Crystal	Symmetry	Case	Theory	V/N [Å³ per atom]	experiment
SeO2	P212121	-	CHGNet 0.3.0+D3(BJ) (machine-learned potential)	14.6	SeO2 (P42/mbc): volume 14.58 Å³/atom (139 K, diffraction)
orthorhombic intermetallic SrCd2Pt	Cmcm	-	r²SCAN	24.0	-
orthorhombic HfSiCSn	Pmm2	-	r²SCAN	18.8	-
hexagonal titanium sulfide TiS2	P6_3/mmc	-	r²SCAN+D3(BJ)	19.2	TiS2 (C2/m): volume 39.12 Å³/atom (diffraction)
tetragonal intermetallic Mg5Zr4	I4/mmm	-1% biaxial strain in the (110) plane	EAM (force field)	21.8	-
tetragonal hafnium tungsten nitride Hf4WN4	I4/m	+3.6% biaxial strain in the (100) plane	PBEsol	12.6	-
trigonal Ga4Al2As3Bi3	P3m1	-	r²SCAN	27.2	-
cubic calcium aluminum tin oxide Ca6AlSnO2	Fm-3m	+1.5% biaxial strain in the (001) plane	r²SCAN	22.8	-
paraelectric NbLiO3	R-3c	-	PBEsol+U	10.6	volume 10.29 Å³/atom (diffraction)
trigonal TiCaSeO6	P312	-	SevenNet-l3i5 (machine-learned potential)	12.4	-
orthorhombic intermetallic Ru2CoAgAl6	Amm2	at 10 GPa	PET-OMAD-S (machine-learned potential)	12.9	-
tetragonal intermetallic MoWIr4Cd2	P4/mmm	-	r²SCAN	15.8	-